Simulation summary

In experiments on Mo3Si (Pm-3n), the volume is 14.64 Å³/atom (diffraction).
Task: estimate the GGA-PBE result for A15 Mo3Si in Pm-3n.
Answer: volume 14.8 Å³ per atom

Q: What does vdW-DF-C09 give for SnZrHf2S8 in P2/m?
A: The volume is 21.8 Å³ per atom.

Q: What does GGA-PBE give for NiPdCoFe in Pmmm?
A: The volume is 12.3 Å³ per atom.

Q: What does r²SCAN give for In2Ag9Au in Cmmm?
A: The volume is 18.0 Å³ per atom.

Task: estimate the PET-OMat-S (machine-learned potential) result for PdCoFe2 in R3m.
Answer: volume 12.7 Å³ per atom

Q: What does PET-OMAD-S (machine-learned potential) give for ZrHf2GeS8 in Pmm2 (at a pressure of 4.5 GPa)?
A: The volume is 18.8 Å³ per atom.

Q: What does MACE-MPA-0 (machine-learned potential) give for Ni3CoSi4 in R3 (under biaxial strain of +1% in the (0001) plane)?
A: The volume is 11.2 Å³ per atom.

Task: estimate the PBE+D3(BJ) result for Re2Nb2S5Se3 in P3m1.
Answer: volume 18.7 Å³ per atom

When GaSe (P63/mmc) at ambient pressure is measured, the volume is 24.24 Å³/atom (diffraction).
Task: estimate the PET-OMAD-S+D3(BJ) (machine-learned potential) result for β-GaSe (at a pressure of 1 GPa).
Answer: volume 22.4 Å³ per atom

Q: What does GGA-PBEsol give for GaAl2BNSb3 in Amm2?
A: The volume is 21.0 Å³ per atom.

Task: estimate the r²SCAN result for KBi2 in Fd-3m (+1.2% biaxial strain in the (001) plane) (remark: doubtful: the k-mesh, or the interpolation on it, may be too coarse).
Answer: volume 36.2 Å³ per atom

Task: estimate the PBE+D3(BJ) result for SnHfSSe3 in P3m1.
Answer: volume 24.1 Å³ per atom

When BiBaO3 (C2/m) is measured, the volume is 16.42 Å³/atom (diffraction).
Q: What does PET-OMAD-S (machine-learned potential) give for monoclinic BiBaO3 in C2/m?
A: The volume is 16.4 Å³ per atom.

Q: What does GGA-PBE give for GeSiCSn in P3m1?
A: The volume is 19.2 Å³ per atom.

Task: estimate the GGA-PBEsol result for ordered ZnS0.5Se0.5 in P3m1 (at a pressure of 1 GPa).
Answer: volume 20.5 Å³ per atom

Task: estimate the rigid-ion Morse (force field) result for BaSrZr2O6 in P4/mmm (+1.5% biaxial strain in the (001) plane).
Answer: volume 14.9 Å³ per atom